DFT results

We ran HSE06 on Gd2S3-type scandium oxide (Pnma) and found that its calculated band gap E_g is 4.0 eV. Experiment gives Sc2O3 (cubic, Ia-3) a band gap of 6.0 eV.
When barium pyrovanadate (Ba2V2O7) (P-1) is calculated with r2SCAN, the calculated band gap E_g is 3.9 eV. In the lab, it shows a band gap of 3.09 eV (powder, UV-visible absorption edge).
When double perovskite Ba2LuNbO6 is calculated with GW (G0W0@r2SCAN), the calculated band gap E_g is 4.9 eV.
We ran HSE06 on Si3Te2Se (P-3m1) and found that its calculated band gap E_g is 0.0 eV.
When the silver indium iodide AgInI4 (I-4) is calculated with r2SCAN+rVV10, the calculated band gap E_g is 2.2 eV.
When the actinium bismuth sulfide AcBi3S6 (P21/m) is calculated with HSE06, the calculated band gap E_g is 1.9 eV.
We ran r2SCAN+rVV10 on Tl2Ge2Se5 (C2/c) and found that its calculated band gap E_g is 1.7 eV. As measured, Tl2Ge2Se5 (monoclinic) has a band gap of 2.0 eV.
We ran r2SCAN on aluminum antimonate (AlSbO4) (Cmmm) and found that its calculated band gap E_g is 2.7 eV.
We ran HSE06 on NaLaMgH6 (P3) and found that its calculated band gap E_g is 4.1 eV.
When ordered AgTe0.5S1.5 (Cc) is calculated with HSE06, the calculated band gap E_g is 2.0 eV.
We ran r2SCAN+U on BaVSi2O7 (Cmcm) and found that its calculated band gap E_g is 2.8 eV.
When the cesium lithium cadmium sulfide CsLiCd3S4 (Cm) (without spin polarization) is calculated with r2SCANh, the calculated band gap E_g is 2.8 eV.
We ran HSEsol on ordered W0.5Mo0.5O2 (P-1) and found that its calculated band gap E_g is 0.4 eV.
When ordered ZnTe0.875S0.125 (F-43m) is calculated with HSE06, the calculated band gap E_g is 1.7 eV.
We ran r2SCAN on Zr2Ga intermetallic (I4/mcm) and found that its calculated band gap E_g is 0.0 eV. As measured, it has a band gap of 0 eV (C16, a metal, no gap).
We ran HSE06 on Ca4H6O (P42/nmc) and found that its calculated band gap E_g is 4.2 eV.
We ran r2SCAN on MnIn3 (P42/mnm) and found that its calculated band gap E_g is 0.0 eV.
We ran HSE06 on the magnesium aluminum selenide MgAl2Se4 (I-4) and found that its calculated band gap E_g is 3.8 eV.
When the strontium yttrium gallium oxide Sr6Y2Ga4O15 (P2/c) is calculated with G0W0 with spin-orbit coupling, the calculated band gap E_g is 6.1 eV.
When YNiIn2 intermetallic (Cmcm) is calculated with r2SCAN, the calculated band gap E_g is 0.0 eV.
We ran r2SCAN+rVV10 on AgInTeSe (I212121) and found that its calculated band gap E_g is 0.5 eV.
When LiFeGeO4 (R3) is calculated with HSE06, the calculated band gap E_g is 4.6 eV.
When Na8As2Te (R-3m) is calculated with HSE06, the calculated band gap E_g is 1.1 eV.
When RaSiO3 (P-1) is calculated with HSE06, the calculated band gap E_g is 5.4 eV.